Formula, Symmetry, Functional, Result, measured
orthorhombic NbTa2Na3O9, "Cmmm, No. 65", DFT (PBEsol), elastic Debye temperature θD 622.6 K, -
orthorhombic ordered Ta0.75Nb0.25N, "Pmm2, No. 25", GAM, DOS near EF (about ±0.2 eV) 0.038 states/eV per atom, -
PdAu2Zn, P4mm, PET-OMat-S (machine-learned potential), ΔHf -0.26 eV per atom, -
monoclinic Mg2Ca3SrSe6, "C2, No. 5", DFT (PBEsol), polycrystalline transverse sound velocity 2.827 km/s; elastic Debye temperature θD 322.0 K, -
geikielite (magnesium titanium trioxide), "R-3, No. 148", DFT-LDA, atomic volume 9.9 Å³/atom, volume 10.26 Å³/atom (diffraction)
orthorhombic Y3ZnN, "Pmmm, No. 47", HSE06 hybrid DFT, elastic Debye temperature θD 262.6 K, -
orthorhombic AgHS, "Aem2, No. 39", r2SCAN+D3(BJ), atomic volume 18.1 Å³/atom, -
tetragonal InGa3Ba, "I4mm, No. 107", HISS, atomic volume 24.3 Å³/atom, -